Simulation summary

PBEsol run on IrLa₂Mg₄Rh(010) surface (space group Amm2), 8.3 Å thick finished: electronic density of states near the Fermi level (within about 0.2 eV) = 0.726 states/eV per atom
r2SCAN run on layered LiRhO2 (space group R-3m), Mg substituting for Li, 1 in 13 finished: ΔE_sub = 0.29 eV
r2SCAN+D3(BJ)-ATM run on HfPd₂Pt (space group P4/mmm), neutral Hf_Pt center, 32-atom supercell, referenced to the pure elements finished: ΔEf = 2.93 eV
PBEsol run on BiCsF₆Hg (space group P312) finished: formation enthalpy = -2.17 eV per atom
PBEsol run on GePtSn(110) surface (space group F4̄3m), 8.8 Å thick (remark: doubtful) finished: work function = 4.58 eV
rMS-RPBEl run on NO₃Zr₈ (space group C2/m), neutral Cᵢ center, 36-atom supercell, referenced to the pure elements (remark: doubtful: it includes the strain energy of another functional's geometry) finished: ΔEf = -1.18 eV
HSEsol run on ordered Mg₀.₂₅Zn₀.₇₅O (space group C2/m) finished: calculated Eg^dir = 2.995 eV [measured: Mg0.25Zn0.75O (alloy, wurtzite, P63mc): band gap 3.8 eV (film, 300 K, optical absorption)]
r2SCAN+D3(BJ) run on ordered CaGa₁.₅Al₀.₅(010) surface (space group Cm), 9.0 Å thick finished: electronic density of states near the Fermi level (within about 0.2 eV) = 0.497 states/eV per atom
optB88-vdW run on Pt₂Se₅TeZr (space group Cm), 2D form, layer count 2 (remark: doubtful) finished: ionization potential = 5.10 eV
PBEsol run on Co₃Eu₂RuSi₄ (space group C222) finished: volumetric mass density = 7.518 g/cm3, mean nearest-neighbour distance = 2.421 angstrom, lattice parameter a = 5.574 angstrom, cell parameter along the b axis = 9.869 angstrom, c-axis length = 5.574 angstrom, average distance from Ru to its 4 nearest neighbors = 2.325 angstrom
HSE06 run on O₆Pb₃Sn (space group R3̄), Bi_Sn center, substitution level 1/4 (remark: doubtful: it includes the strain energy of another functional's geometry) finished: ΔE_sub = 2.68 eV
BLYP run on Li₃PSe₂Te₂ (space group Pc) finished: me* = 0.79 m0
TM run on F₆IrNa₂ (space group P3̄1m), neutral V_F center, 27-atom supercell, referenced to the pure elements (remark: doubtful: it includes the strain energy of another functional's geometry) finished: ΔEf = 4.13 eV
HISS run on Cu₂La₄O (space group I4/mmm) finished: electronic density of states near the Fermi level (within about 0.2 eV) = 0.729 states/eV per atom
r2SCAN run on BaIn₃Sr₂(110) surface (space group P4/mmm), 8.6 Å thick finished: surface formation energy = 0.56 J m⁻²
HSE06 run on Al₃GaIn₂P₆ (space group Pm), neutral V_Al center (site 1 of 3), 24-atom supercell, referenced to the pure elements (remark: doubtful: it includes the strain energy of another functional's geometry) finished: ΔEf = 5.64 eV